r2SCAN meta-GGA predicts that anti-CdI2-type dititanium oxide (remark: metallic, and in good metals electrons carry most of the heat) has an electronic part of the thermal conductivity at 300 K derived from the electrical resistivity via the W–F law of 38 W/(m K), a Pugh's ratio B/G of 1.64, a longitudinal sound velocity of 8.38 km s⁻¹, a speed of sound (transverse waves) of 4.86 km s⁻¹, an average elastic wave velocity v_m of 5.39 km s⁻¹, a T_D of 699 K and a κ_ph,min of 1.9 W/(m K).

r2SCAN meta-GGA gives Cr3Si-type AlMo3 (remark: metallic, and in good metals electrons carry most of the heat) an electronic part of the thermal conductivity at 300 K derived from the electrical resistivity via the W–F law of 34 W/(m K), a Pugh's ratio B/G of 1.82, a longitudinal sound velocity of 6.89 km s⁻¹, a speed of sound (transverse waves) of 3.88 km s⁻¹, an average elastic wave velocity v_m of 4.32 km s⁻¹, a T_D of 520 K and a κ_ph,min of 1.3 W/(m K).

r2SCAN meta-GGA predicts that LaZn2GaAl (Imm2) (remark: metallic, and in good metals electrons carry most of the heat) has an electronic part of the thermal conductivity at 300 K derived from the electrical resistivity via the W–F law of 40 W/(m K), a Pugh's ratio B/G of 1.51, a longitudinal sound velocity of 4.93 km s⁻¹, a speed of sound (transverse waves) of 2.93 km s⁻¹, an average elastic wave velocity v_m of 3.24 km s⁻¹, a T_D of 358 K and a κ_ph,min of 0.82 W/(m K).

r2SCAN meta-GGA gives 4H-Au (P63/mmc) (remark: metallic, and in good metals electrons carry most of the heat) an electronic part of the thermal conductivity at 300 K derived from the electrical resistivity via the W–F law of 230 W/(m K), a Pugh's ratio B/G of 7.45, a longitudinal sound velocity of 3.12 km s⁻¹, a speed of sound (transverse waves) of 1.05 km s⁻¹, an average elastic wave velocity v_m of 1.20 km s⁻¹, a T_D of 137 K and a κ_ph,min of 0.43 W/(m K). As measured, Au (Fm-3m) has a longitudinal speed of sound of 3240 m/s (293 K, hard-drawn), a mean speed of sound of 1.362 km/s (Debye average of CRC Handbook measured speeds) and a Debye temperature of 165 K (compiled low-temperature limit). As measured, Au (phase not stated) has a transverse speed of sound of 1.2 km/s (hard drawn, isotropic).

r2SCAN meta-GGA gives orthorhombic SnTa5 (#65) (remark: metallic, and in good metals electrons carry most of the heat) an electronic part of the thermal conductivity at 300 K derived from the electrical resistivity via the W–F law of 19 W/(m K), a Pugh's ratio B/G of 2.60, a longitudinal sound velocity of 4.36 km s⁻¹, a speed of sound (transverse waves) of 2.20 km s⁻¹, an average elastic wave velocity v_m of 2.47 km s⁻¹, a T_D of 278 K and a κ_ph,min of 0.70 W/(m K).

r2SCAN meta-GGA gives cubic BaCu13 (#226) (remark: metallic, and in good metals electrons carry most of the heat) an electronic part of the thermal conductivity at 300 K derived from the electrical resistivity via the W–F law of 100 W/(m K), a Pugh's ratio B/G of 2.68, a longitudinal sound velocity of 4.51 km s⁻¹, a speed of sound (transverse waves) of 2.25 km s⁻¹, an average elastic wave velocity v_m of 2.53 km s⁻¹, a T_D of 312 K and a κ_ph,min of 0.87 W/(m K). Measurements on BaCu13 (Fm-3c) find a Debye temperature of 307 K (cubic NaZn13 type, calorimetric, low-temperature specific heat).

r2SCAN meta-GGA predicts that TaPt2 (Cmcm) (remark: metallic, and in good metals electrons carry most of the heat) has an electronic part of the thermal conductivity at 300 K derived from the electrical resistivity via the W–F law of 32 W/(m K), a Pugh's ratio B/G of 3.11, a longitudinal sound velocity of 4.39 km s⁻¹, a speed of sound (transverse waves) of 2.08 km s⁻¹, an average elastic wave velocity v_m of 2.34 km s⁻¹, a T_D of 276 K and a κ_ph,min of 0.75 W/(m K).

r2SCAN meta-GGA predicts that Zr5N2 (C2/c) (remark: metallic, and in good metals electrons carry most of the heat) has an electronic part of the thermal conductivity at 300 K derived from the electrical resistivity via the W–F law of 7.6 W/(m K), a Pugh's ratio B/G of 2.07, a longitudinal sound velocity of 6.17 km s⁻¹, a speed of sound (transverse waves) of 3.35 km s⁻¹, an average elastic wave velocity v_m of 3.73 km s⁻¹, a T_D of 429 K and a κ_ph,min of 1.1 W/(m K).

r2SCAN meta-GGA predicts that tetragonal CoGe2IrLa (#119) (remark: metallic, and in good metals electrons carry most of the heat) has an electronic part of the thermal conductivity at 300 K derived from the electrical resistivity via the W–F law of 39 W/(m K), a Pugh's ratio B/G of 2.04, a longitudinal sound velocity of 4.45 km s⁻¹, a speed of sound (transverse waves) of 2.43 km s⁻¹, an average elastic wave velocity v_m of 2.71 km s⁻¹, a T_D of 306 K and a κ_ph,min of 0.75 W/(m K).

r2SCAN meta-GGA gives tetragonal CuGeP2 (#122) (remark: metallic, and in good metals electrons carry most of the heat) an electronic part of the thermal conductivity at 300 K derived from the electrical resistivity via the W–F law of 23 W/(m K), a Pugh's ratio B/G of 3.95, a longitudinal sound velocity of 5.30 km s⁻¹, a speed of sound (transverse waves) of 2.30 km s⁻¹, an average elastic wave velocity v_m of 2.60 km s⁻¹, a T_D of 292 K and a κ_ph,min of 0.79 W/(m K).

r2SCAN meta-GGA predicts that hexagonal CGeNbTi (#187) (remark: metallic, and in good metals electrons carry most of the heat) has an electronic part of the thermal conductivity at 300 K derived from the electrical resistivity via the W–F law of 17 W/(m K), a Pugh's ratio B/G of 2.56, a longitudinal sound velocity of 6.42 km s⁻¹, a speed of sound (transverse waves) of 3.25 km s⁻¹, an average elastic wave velocity v_m of 3.64 km s⁻¹, a T_D of 452 K and a κ_ph,min of 1.3 W/(m K).

r2SCAN meta-GGA predicts that orthorhombic BTaW (#63) (remark: metallic, and in good metals electrons carry most of the heat) has an electronic part of the thermal conductivity at 300 K derived from the electrical resistivity via the W–F law of 55 W/(m K), a Pugh's ratio B/G of 1.59, a longitudinal sound velocity of 5.91 km s⁻¹, a speed of sound (transverse waves) of 3.46 km s⁻¹, an average elastic wave velocity v_m of 3.83 km s⁻¹, a T_D of 488 K and a κ_ph,min of 1.3 W/(m K).

r2SCAN meta-GGA predicts that CaLaPdCu (Amm2) (remark: metallic, and in good metals electrons carry most of the heat) has an electronic part of the thermal conductivity at 300 K derived from the electrical resistivity via the W–F law of 21 W/(m K), a Pugh's ratio B/G of 2.74, a longitudinal sound velocity of 3.65 km s⁻¹, a speed of sound (transverse waves) of 1.81 km s⁻¹, an average elastic wave velocity v_m of 2.03 km s⁻¹, a T_D of 208 K and a κ_ph,min of 0.48 W/(m K).

r2SCAN meta-GGA predicts that cubic InPdZr6 (#200) (remark: metallic, and in good metals electrons carry most of the heat) has an electronic part of the thermal conductivity at 300 K derived from the electrical resistivity via the W–F law of 9.1 W/(m K), a Pugh's ratio B/G of 2.59, a longitudinal sound velocity of 4.69 km s⁻¹, a speed of sound (transverse waves) of 2.37 km s⁻¹, an average elastic wave velocity v_m of 2.65 km s⁻¹, a T_D of 285 K and a κ_ph,min of 0.68 W/(m K).

r2SCAN meta-GGA predicts that RbAu5 (P6/mmm) (remark: metallic, and in good metals electrons carry most of the heat) has an electronic part of the thermal conductivity at 300 K derived from the electrical resistivity via the W–F law of 49 W/(m K), a Pugh's ratio B/G of 3.15, a longitudinal sound velocity of 3.02 km s⁻¹, a speed of sound (transverse waves) of 1.42 km s⁻¹, an average elastic wave velocity v_m of 1.60 km s⁻¹, a T_D of 170 K and a κ_ph,min of 0.42 W/(m K).

r2SCAN meta-GGA predicts that orthorhombic In6LaY5 (#71) (remark: metallic, and in good metals electrons carry most of the heat) has an electronic part of the thermal conductivity at 300 K derived from the electrical resistivity via the W–F law of 19 W/(m K), a Pugh's ratio B/G of 2.74, a longitudinal sound velocity of 3.69 km s⁻¹, a speed of sound (transverse waves) of 1.83 km s⁻¹, an average elastic wave velocity v_m of 2.05 km s⁻¹, a T_D of 203 K and a κ_ph,min of 0.45 W/(m K).

r2SCAN meta-GGA predicts that tetragonal BaGe3Pd (#107) (remark: metallic, and in good metals electrons carry most of the heat) has an electronic part of the thermal conductivity at 300 K derived from the electrical resistivity via the W–F law of 33 W/(m K), a Pugh's ratio B/G of 1.98, a longitudinal sound velocity of 4.21 km s⁻¹, a speed of sound (transverse waves) of 2.32 km s⁻¹, an average elastic wave velocity v_m of 2.58 km s⁻¹, a T_D of 275 K and a κ_ph,min of 0.63 W/(m K).

r2SCAN meta-GGA gives tetragonal COTi2 (#141) (remark: metallic, and in good metals electrons carry most of the heat) a Wiedemann–Franz estimate of the electron thermal conductivity in PBEsol at 300 K of 40 W/(m K), a Pugh's ratio B/G of 1.42, a longitudinal sound velocity of 9.48 km s⁻¹, a speed of sound (transverse waves) of 5.71 km s⁻¹, an average elastic wave velocity v_m of 6.31 km s⁻¹, a T_D of 874 K and a κ_ph,min of 2.5 W/(m K).

r2SCAN meta-GGA gives tetragonal Ge2MnPd7 (#139) (remark: metallic, and in good metals electrons carry most of the heat) a Wiedemann–Franz estimate of the electron thermal conductivity in PBEsol at 300 K of 49 W/(m K), a Pugh's ratio B/G of 3.06, a longitudinal sound velocity of 4.76 km s⁻¹, a speed of sound (transverse waves) of 2.27 km s⁻¹, an average elastic wave velocity v_m of 2.55 km s⁻¹, a T_D of 303 K and a κ_ph,min of 0.82 W/(m K).

r2SCAN meta-GGA predicts that tetragonal Cu6NiPt (#123) (remark: metallic, and in good metals electrons carry most of the heat) has an electronic part of the thermal conductivity at 300 K derived from the electrical resistivity via the W–F law of 210 W/(m K), a Pugh's ratio B/G of 3.21, a longitudinal sound velocity of 4.83 km s⁻¹, a speed of sound (transverse waves) of 2.27 km s⁻¹, an average elastic wave velocity v_m of 2.55 km s⁻¹, a T_D of 333 K and a κ_ph,min of 1.0 W/(m K).

r2SCAN meta-GGA gives MnPt2 (I41/amd) (remark: metallic, and in good metals electrons carry most of the heat) a Wiedemann–Franz estimate of the electron thermal conductivity in PBEsol at 300 K of 37 W/(m K), a Pugh's ratio B/G of 2.31, a longitudinal sound velocity of 4.43 km s⁻¹, a speed of sound (transverse waves) of 2.32 km s⁻¹, an average elastic wave velocity v_m of 2.60 km s⁻¹, a T_D of 314 K and a κ_ph,min of 0.83 W/(m K).

r2SCAN meta-GGA predicts that BaAu2ZnAl (I-4m2) (remark: metallic, and in good metals electrons carry most of the heat) has an electronic part of the thermal conductivity at 300 K derived from the electrical resistivity via the W–F law of 22 W/(m K), a Pugh's ratio B/G of 3.95, a longitudinal sound velocity of 2.96 km s⁻¹, a speed of sound (transverse waves) of 1.29 km s⁻¹, an average elastic wave velocity v_m of 1.46 km s⁻¹, a T_D of 152 K and a κ_ph,min of 0.38 W/(m K).

r2SCAN meta-GGA gives tetragonal AuPd2Zr (#139) (remark: metallic, and in good metals electrons carry most of the heat) an electronic part of the thermal conductivity at 300 K derived from the electrical resistivity via the W–F law of 72 W/(m K), a Pugh's ratio B/G of 2.57, a longitudinal sound velocity of 4.67 km s⁻¹, a speed of sound (transverse waves) of 2.37 km s⁻¹, an average elastic wave velocity v_m of 2.65 km s⁻¹, a T_D of 309 K and a κ_ph,min of 0.80 W/(m K).

r2SCAN meta-GGA gives rhombohedral PdRh (#166) (remark: metallic, and in good metals electrons carry most of the heat) a Wiedemann–Franz estimate of the electron thermal conductivity in PBEsol at 300 K of 71 W/(m K), a Pugh's ratio B/G of 2.63, a longitudinal sound velocity of 5.30 km s⁻¹, a speed of sound (transverse waves) of 2.66 km s⁻¹, an average elastic wave velocity v_m of 2.99 km s⁻¹, a T_D of 366 K and a κ_ph,min of 1.0 W/(m K).

r2SCAN meta-GGA predicts that tetragonal GaLaZn3 (#107) (remark: metallic, and in good metals electrons carry most of the heat) has an electronic part of the thermal conductivity at 300 K derived from the electrical resistivity via the W–F law of 43 W/(m K), a Pugh's ratio B/G of 1.60, a longitudinal sound velocity of 4.56 km s⁻¹, a speed of sound (transverse waves) of 2.66 km s⁻¹, an average elastic wave velocity v_m of 2.95 km s⁻¹, a T_D of 327 K and a κ_ph,min of 0.76 W/(m K).

r2SCAN meta-GGA gives Ni3InAl2 (P4/mmm) (remark: metallic, and in good metals electrons carry most of the heat) an electronic part of the thermal conductivity at 300 K derived from the electrical resistivity via the W–F law of 110 W/(m K), a Pugh's ratio B/G of 2.22, a longitudinal sound velocity of 5.86 km s⁻¹, a speed of sound (transverse waves) of 3.11 km s⁻¹, an average elastic wave velocity v_m of 3.47 km s⁻¹, a T_D of 441 K and a κ_ph,min of 1.2 W/(m K).

r2SCAN meta-GGA gives tetragonal CrRh2Sn (#139) (remark: metallic, and in good metals electrons carry most of the heat) a Wiedemann–Franz estimate of the electron thermal conductivity in PBEsol at 300 K of 13 W/(m K), a Pugh's ratio B/G of 2.02, a longitudinal sound velocity of 5.50 km s⁻¹, a speed of sound (transverse waves) of 3.01 km s⁻¹, an average elastic wave velocity v_m of 3.35 km s⁻¹, a T_D of 403 K and a κ_ph,min of 1.0 W/(m K).

r2SCAN meta-GGA gives monoclinic La7Pt5 (#12) (remark: metallic, and in good metals electrons carry most of the heat) an electronic part of the thermal conductivity at 300 K derived from the electrical resistivity via the W–F law of 6.0 W/(m K), a Pugh's ratio B/G of 3.92, a longitudinal sound velocity of 2.93 km s⁻¹, a speed of sound (transverse waves) of 1.28 km s⁻¹, an average elastic wave velocity v_m of 1.44 km s⁻¹, a T_D of 138 K and a κ_ph,min of 0.32 W/(m K).

r2SCAN meta-GGA gives orthorhombic In2NiY (#63) (remark: metallic, and in good metals electrons carry most of the heat) an electronic part of the thermal conductivity at 300 K derived from the electrical resistivity via the W–F law of 32 W/(m K), a Pugh's ratio B/G of 1.92, a longitudinal sound velocity of 4.46 km s⁻¹, a speed of sound (transverse waves) of 2.47 km s⁻¹, an average elastic wave velocity v_m of 2.75 km s⁻¹, a T_D of 299 K and a κ_ph,min of 0.70 W/(m K).

r2SCAN meta-GGA gives TiNb2Mo (Fm-3m) (remark: metallic, and in good metals electrons carry most of the heat) an electronic part of the thermal conductivity at 300 K derived from the electrical resistivity via the W–F law of 28 W/(m K), a Pugh's ratio B/G of 4.35, a longitudinal sound velocity of 5.31 km s⁻¹, a speed of sound (transverse waves) of 2.23 km s⁻¹, an average elastic wave velocity v_m of 2.52 km s⁻¹, a T_D of 291 K and a κ_ph,min of 0.82 W/(m K). As measured, TiNb2Mo (alloy, Im-3m) has a Debye temperature of 322 K (calorimetric, T^3 term of low-temperature heat capacity).

r2SCAN meta-GGA gives B11 AgZr (remark: metallic, and in good metals electrons carry most of the heat) an electronic part of the thermal conductivity at 300 K derived from the electrical resistivity via the W–F law of 46 W/(m K), a Pugh's ratio B/G of 2.67, a longitudinal sound velocity of 4.29 km s⁻¹, a speed of sound (transverse waves) of 2.15 km s⁻¹, an average elastic wave velocity v_m of 2.41 km s⁻¹, a T_D of 263 K and a κ_ph,min of 0.64 W/(m K).

r2SCAN meta-GGA gives orthorhombic Cu2LaY (#38) (remark: metallic, and in good metals electrons carry most of the heat) an electronic part of the thermal conductivity at 300 K derived from the electrical resistivity via the W–F law of 11 W/(m K), a Pugh's ratio B/G of 4.30, a longitudinal sound velocity of 3.50 km s⁻¹, a speed of sound (transverse waves) of 1.48 km s⁻¹, an average elastic wave velocity v_m of 1.67 km s⁻¹, a T_D of 174 K and a κ_ph,min of 0.44 W/(m K).